Computed values

- LuYF$_6$ (P2/m, No. 10): PET-MAD-S 1.6 (machine-learned potential) shear modulus (Hill average) 40.57 GPa, Young's modulus (Hill average) 105.2 GPa, Poisson's ratio (Hill average) 0.297, longitudinal speed of sound in a polycrystal 5.039 km/s, transverse speed of sound in a polycrystal 2.709 km/s, elastic Debye temperature 372.0 K
- PtS (P42/mmc): r2SCAN shear modulus (Hill average) 35.59 GPa, Young's modulus (Hill average) 98.63 GPa, elastic constant C11 213.9 GPa, elastic constant C12 57.24 GPa, elastic constant C13 126.7 GPa
- ScNbNi2 (Pm): MACE-MPA-0 (machine-learned potential) shear modulus (Hill average) 30.71 GPa, Young's modulus (Hill average) 85.53 GPa, Poisson's ratio (Hill average) 0.393, longitudinal speed of sound in a polycrystal 5.022 km/s, transverse speed of sound in a polycrystal 2.113 km/s, elastic Debye temperature 285.9 K
- rutile NiF$_2$: CHGNet 0.3.0 (machine-learned potential) (remark: not the ground state) shear modulus (Hill average) 21.86 GPa, Young's modulus (Hill average) 59.65 GPa, elastic constant C11 85.73 GPa, elastic constant C12 70.33 GPa, elastic constant C13 58.12 GPa, elastic constant C33 117.1 GPa [expt.: shear modulus = 45.9 GPa, C11 = 145 GPa (300 K, ultrasonic pulse superposition), C12 = 110.4 GPa (300 K, ultrasonic pulse superposition), C13 = 90.9 GPa (300 K, ultrasonic pulse superposition), C33 = 220.8 GPa (300 K, ultrasonic pulse superposition)]
- wurtzite InSb (P6$_3$mc, No. 186): PBE (remark: doubtful) shear modulus (Hill average) 18.40 GPa, Young's modulus (Hill average) 47.51 GPa, elastic constant C11 63.81 GPa, elastic constant C12 29.78 GPa, elastic constant C13 18.91 GPa, elastic constant C33 77.82 GPa [expt.: InSb (F-43m): shear modulus = 22.1 GPa (isotropic average of measured elastic constants); InSb (zincblende, F-43m): Young's modulus = 61.9 GPa (isotropic polycrystal average)]
- AlBiFe2O6 (R3): MACE-MPA-0 (machine-learned potential) shear modulus (Hill average) 60.10 GPa, Young's modulus (Hill average) 159.7 GPa, elastic constant C11 262.0 GPa, elastic constant C12 128.8 GPa, elastic constant C13 99.55 GPa, elastic constant C33 225.0 GPa
- Li7TiO6 (R3): SevenNet-0 (machine-learned potential) shear modulus (Hill average) 37.35 GPa, Young's modulus (Hill average) 96.30 GPa, elastic constant C11 129.4 GPa, elastic constant C12 58.34 GPa, elastic constant C13 51.13 GPa, elastic constant C33 108.5 GPa
- GaAl5N3P3 (P3m1): PBEsol shear modulus (Hill average) 57.64 GPa, Young's modulus (Hill average) 148.6 GPa, elastic constant C11 190.5 GPa, elastic constant C12 73.55 GPa, elastic constant C13 74.58 GPa, elastic constant C33 231.8 GPa